Calculated properties

- Ba2MgUO6 in Fm-3m: DFT-r2SCAN highest vibration at Γ, without the longitudinal shift 751 cm⁻¹, frequency of the strongest Raman line 751 cm⁻¹, scattering efficiency of the strongest Raman line above 50 cm⁻¹ 303.9 10⁻⁹ per cm and steradian, scattering efficiency of all the Raman lines above 50 cm⁻¹, longitudinal ones aside 817.6 10⁻⁹ per cm and steradian, share of the strongest Raman line in the area of all above 50 cm⁻¹, longitudinal ones aside 37 % [measured: highest zone-centre phonon = 753 cm⁻¹ (powder, Raman)]
- LiSrH2I in Cmcm: DFT-r2SCAN highest vibration at Γ, without the longitudinal shift 1027 cm⁻¹, frequency of the strongest infrared line 896 cm⁻¹, share of the strongest infrared line in the strength of all 28 %, strength of the strongest infrared line 1789 km/mol per formula unit, strength per volume of all the infrared lines 60.06 km/mol per Å³
- KIn(SeO4)2 in R-3: DFT-r2SCAN highest vibration at Γ, without the longitudinal shift 972 cm⁻¹, strongest Raman line between 120 and 400 cm⁻¹ 302 cm⁻¹, scattering efficiency of the strongest Raman line between 120 and 400 cm⁻¹ 98.6 10⁻⁹ per cm and steradian, scattering efficiency of all the Raman lines between 120 and 400 cm⁻¹, longitudinal ones aside 197.1 10⁻⁹ per cm and steradian, share of the strongest Raman line between 120 and 400 cm⁻¹ in the spectrum's area 17 %
- NaBC4O8 in #63: DFT-r2SCAN highest vibration at Γ, without the longitudinal shift 1838 cm⁻¹, strongest Raman line between 120 and 400 cm⁻¹ 138 cm⁻¹, scattering efficiency of the strongest Raman line between 120 and 400 cm⁻¹ 36.7 10⁻⁹ per cm and steradian, scattering efficiency of all the Raman lines between 120 and 400 cm⁻¹, longitudinal ones aside 113.1 10⁻⁹ per cm and steradian, share of the strongest Raman line between 120 and 400 cm⁻¹ in the spectrum's area 10 %
- AgMgCa in #62: DFT-r2SCAN highest vibration at Γ, without the longitudinal shift 223 cm⁻¹
- InAgCs2Cl6 double perovskite: r2SCAN+rVV10 highest vibration at Γ, without the longitudinal shift 294 cm⁻¹, strongest Raman line between 120 and 400 cm⁻¹ 294 cm⁻¹, scattering efficiency of the strongest Raman line between 120 and 400 cm⁻¹ 1640.4 10⁻⁹ per cm and steradian, scattering efficiency of all the Raman lines between 120 and 400 cm⁻¹, longitudinal ones aside 1679.5 10⁻⁹ per cm and steradian, share of the strongest Raman line between 120 and 400 cm⁻¹ in the area of all above 50 cm⁻¹, longitudinal ones aside 97 % [measured: highest zone-centre phonon = 298 cm⁻¹ (powder, Raman spectroscopy)]
- Co3Zn2Li3O8 in #166: r2SCAN+rVV10 highest vibration at Γ, without the longitudinal shift 648 cm⁻¹, frequency of the strongest infrared line 500 cm⁻¹, share of the strongest infrared line in the strength of all 31 %, strength of the strongest infrared line 2839 km/mol per formula unit, strength per volume of all the infrared lines 67.88 km/mol per Å³
- AlPS4 in #112: r2SCAN+rVV10 highest vibration at Γ, without the longitudinal shift 597 cm⁻¹, strongest Raman line between 120 and 400 cm⁻¹ 145 cm⁻¹, scattering efficiency of the strongest Raman line between 120 and 400 cm⁻¹ 502.4 10⁻⁹ per cm and steradian, scattering efficiency of all the Raman lines between 120 and 400 cm⁻¹, longitudinal ones aside 1226.0 10⁻⁹ per cm and steradian, share of the strongest Raman line between 120 and 400 cm⁻¹ in the spectrum's area 21 %